DFT results

1. monoclinic Cd3 O1 Se1 Te4 Zn3 [Cm]: LDA calculated energy gap 0.00 eV
2. monoclinic ordered MgVI₁.₅Br₂.₅ [Cm]: PET-OMat-S+D3(BJ) (machine-learned potential) (remark: not the ground state) Voigt–Reuss–Hill shear modulus 12.57 GPa, Young's modulus (Voigt–Reuss–Hill average) 31.53 GPa, maximum zone-centre vibrational frequency of the computational cell 266.3 cm⁻¹, energy relative to the composition-weighted average of MgVI₄ and MgVBr₄ in their P2/m forms 5.657 meV/atom, Poisson's ratio (Voigt–Reuss–Hill average) 0.254
3. InAl4P3As2 [Imm2], -2.4% biaxial strain in the (001) plane: SevenNet-l3i5 (machine-learned potential) E_strained − E_unstrained 8.358 meV/atom, average in-plane stress (tensile positive) -2.456 GPa
4. β-C₂H₂O₄, under 2 GPa pressure: PBEsol+D3(BJ) calculated energy gap 3.17 eV
5. rhombohedral B2 Ga2 In3 N7 [R3m]: GGA-PBEsol (remark: without LO-TO splitting) ω_max(Γ) 1213 cm⁻¹
6. 2H-WS₂ [P6₃/mmc], strained +6.75% in shear between [0001] and [11̄00]: rVV10 (remark: without LO-TO splitting) ω_max(Γ) 420 cm⁻¹ [observed: unstrained WS2 (P63/mmc): highest zone-centre phonon = 438.3 cm⁻¹ (powder, 300 K, infrared reflectance)]
7. KHI2 [I4/mcm], +3% biaxial strain in the (001) plane, other dimensions held: DD-r2SCANH calculated minimum direct band gap 5.977 eV
8. rhombohedral ordered AlP₀.₂₅As₀.₅Sb₀.₂₅ [R3m]: GGA-PBEsol elastic modulus C13 36.86 GPa, elastic modulus C33 136.3 GPa, elastic modulus C44 32.18 GPa, Poisson's ratio (Voigt–Reuss–Hill average) 0.272, Vickers hardness (empirical model) 5.606 GPa, polycrystalline longitudinal sound velocity 5.747 km s⁻¹
9. trigonal Mg1 Te6 Zn5 [P3m1]: EV93 average high-frequency dielectric constant 7.318, static refractive index n(0) averaged over directions 2.705
10. rhombohedral B2 Lu1 O6 Sc1 [R3̄], uniaxial strain ∥ [0001]: -1%: HSE mean strain normal to the load axis 0.243 %
11. tetragonal Ag1 Cu1 In2 Se4 [I4̄]: LDA volume 25.1 Å³/atom
12. tetragonal Au1 Hf1 Ti1 [P4/nmm]: GGA-PBEsol K0 131 GPa
13. tetragonal Ag1 La1 O1 [P4/nmm]: LDA calculated energy gap 0.00 eV
14. trigonal Mg1 S2 Se1 Zn2 [P3m1], +0.5% (0001) biaxial strain: GGA-PBEsol (remark: without LO-TO splitting) ω_max(Γ) 353 cm⁻¹
15. tetragonal La2 Mg1 [P4/mmm]: r2SCAN+D3(BJ) calculated energy gap 0.00 eV
16. gamma-Si₃N₄, uniaxial strain ∥ [001]: +2.4%: PET-OMAD-S (machine-learned potential) lattice thermal conductivity at 300 K, averaged over x, y and z 100.6 W/(m K), lattice thermal conductivity perpendicular to the c axis at 300 K 103.0 W/(m K), c-axis κ_lat at 300 K 95.79 W/(m K), average lattice thermal conductivity of the isotopically pure crystal at 300 K 103.5 W/(m K) [observed: unstrained Si3N4 (P63/m): thermal conductivity = 20 W/(m K) (ceramic, 298 K, hot-pressed 1900 °C, 4 wt% Y2O3 additive), thermal conductivity = 69 W/(m K) (in the basal plane, 300 K); unstrained Si3N4 (β, P63/m): thermal conductivity = 180 W/(m K) (along c, individual grain in sintered ceramic, thermoreflectance microscopy)]
17. tetragonal Cu1 Mo1 Ti1 [P4/nmm]: vdW-DF2 formation energy from the elements -0.16 eV per atom
18. rhombohedral Ba2 Hg1 O3 [R3̄m]: MACE-MPA-0 (machine-learned potential) volume 23.4 Å³/atom
19. Mg3Zn3S2Se4 [Cm]: PET-MAD-S 1.6 (machine-learned potential) volume 23.3 Å³/atom
20. monoclinic Al1 Cu1 Hg2 S3 Se1 [Cm]: HSE calculated energy gap 1.32 eV
21. Ni2As [P4/nmm]: r²SCAN crystal density 8.610 g/cm^3, ⟨dNN⟩ 2.319 Å, a-axis length 3.578 Å, unit cell dimension c 5.795 Å, average distance from the Ni site to its first coordination shell 2.535 Å
22. tetragonal Pd1 Sr1 Zn3 [I4mm]: GGA-PBEsol (ρλ)_ab 10.51 10⁻¹⁶ Ω m², ρλ product along [001] 18.62 10⁻¹⁶ Ω m², Poisson's ratio (Voigt–Reuss–Hill average) 0.389, polycrystalline longitudinal sound velocity 3.600 km s⁻¹, speed of sound (shear waves, polycrystal) 1.536 km s⁻¹, Debye temperature ΘD from the average sound velocity 191.9 K
23. hexagonal B1 Ca1 Pt3 [P6̄m2]: OFR2 (remark: doubtful: it includes the strain energy of another functional's geometry) formation energy from the elements -0.75 eV per atom
24. trigonal Al1 As1 Ga2 N2 [P3m1], with the lattice vectors of Ga₂AlN₂P: revTPSS density of states within about 0.4 eV of the Fermi energy 0.124 states/eV per atom